formula	symmetry	system	theory	volume [Å³/atom]	observed
B2 AlRh	-	-	r²SCAN	13.2	-
quartz-type BeF₂	P3₁21, #152	-	GGA-PBEsol	11.5	volume 11.21 Å³/atom (100 K, diffraction)
Si₃Sn	Fm3̄m, #225	-	GGA-PBE	18.3	-
Mg3CoF8	Cmmm	+1% biaxial strain in the (100) plane	GGA-PBEsol	11.2	-
Na₂H₂OTe	Pm, #6	-	GGA-PBEsol	17.6	-
InAlGa₆P₈	Pm, #6	-	GFN1-xTB (tight binding)	22.6	-
Cu₂ClBr	Amm2, #38	-	GGA-PBEsol	17.1	-
BaCaHf2O6	P4/mmm	-	GGA-PBE	14.3	-